## AsGaInN [P3m1]
MACE-MPA-0 (machine-learned potential) results
lowest optical phonon at the zone centre (negative if imaginary): 69.97 cm⁻¹

## rock salt NTi [Fm-3m], +2% biaxial strain parallel to (001), zero out-of-plane strain
GFN1-xTB (tight binding) results
lowest optical phonon at the zone centre (negative if imaginary): 238.0 cm⁻¹

## AlCe2O6Ru [I4/m]
MACE-MPA-0 (machine-learned potential) results
lowest optical phonon at the zone centre (negative if imaginary): -148.9 cm⁻¹

## C40 Si2W, (0001) biaxial strain, ε = -4.5%
PBE results
lowest optical phonon at the zone centre (negative if imaginary): 150.2 cm⁻¹

## willemite-II N4Si3 [I-43d], (110) biaxial strain, ε = -3%
PBEsol results
lowest optical phonon at the zone centre (negative if imaginary): 263.0 cm⁻¹
mean electronic relative permittivity: 4.696
long-wavelength refractive index (mean over directions): 2.167
observed: unstrained N4Si3 (P63/m): electronic permittivity = 4; unstrained N4Si3 (phase not stated): refractive index = 2.1 (single crystal, 298 K, bulk crystalline)

## Fe3Co3AsP2 [Pm]
MACE-MPA-0 (machine-learned potential) results
lowest optical phonon at the zone centre (negative if imaginary): 111.7 cm⁻¹

## ordered Sc0.75Al0.25N [C2/m]
r2SCAN results
lowest optical phonon at the zone centre (negative if imaginary): 192.4 cm⁻¹

## O4SiZr [Cmmm]
MACE-MPA-0 (machine-learned potential) results
lowest optical phonon at the zone centre (negative if imaginary): 143.0 cm⁻¹

## Cu2PbNP [P4/mmm]
PBE results
lowest optical phonon at the zone centre (negative if imaginary): -162.0 cm⁻¹

## Al2BiO6V [R3]
PET-OMat-S (machine-learned potential) results
lowest optical phonon at the zone centre (negative if imaginary): 130.9 cm⁻¹

## CaPb3S2Se2 [P4/mmm]
PET-MAD-S 1.6 (machine-learned potential) results
lowest optical phonon at the zone centre (negative if imaginary): 14.44 cm⁻¹

## PbSe2Zn [P3m1]
optB88-vdW results
lowest optical phonon at the zone centre (negative if imaginary): 46.30 cm⁻¹